Calculated properties

HfTa2 (P63/mmc, no. 194)
functional: PBEsol + spin-orbit coupling
plasma energy: 2.9 eV
root mean square Fermi speed: 0.21 ×10⁶ m/s
coupling weighted logarithmic mean phonon energy: 11 meV
coupling weighted root mean square phonon energy: 12 meV
lambda times mean square phonon energy: 110 meV²
phonon energy below which half of lambda lies: 12 meV

BaMn(BO3)2 (R-3, no. 148)
functional: r²SCAN+U
isochoric specific heat at 298 K: 0.510 J/(g K)

PtS2 (R-3m)
functional: r²SCAN+rVV10
remark: without LO-TO splitting
highest zone-center phonon frequency: 346 cm-1
experiment: PtS2 (P-3m1): highest zone-centre phonon = 343 cm⁻¹ (film, Raman)

α-Na3PO4 (P-421c, no. 114)
functional: DFT (r2SCAN)
vibrational free energy (50 K): 72 meV/atom
vibrational free energy (100 K): 71 meV/atom
vibrational free energy (200 K): 60 meV/atom
vibrational free energy (298 K): 42 meV/atom
vibrational free energy (600 K): -49 meV/atom
vibrational free energy (1000 K): -223 meV/atom